Simulation summary

HSE06+D3 gives chalcopyrite GaInP2 (remark: without LO-TO splitting) an ω_max(Γ) of 396 cm⁻¹. Experiment gives GaInP2 (alloy, F-43m) a highest zone-centre phonon of 372 cm⁻¹ (infrared transmission).
r²SCAN+U gives Cr2Fe5Li5O12 [C2] a maximum local moment m_max of 3.95 μ_B and a ferromagnetic stabilization energy relative to the lowest competing magnetic order of -50 meV per magnetic atom.
r²SCAN gives Zr2Hf2O [P4/mmm] a heat of formation of -1.17 eV/atom.
r²SCAN gives AlFe3Nb2 [P63/mmc] a heat of formation of -0.21 eV/atom.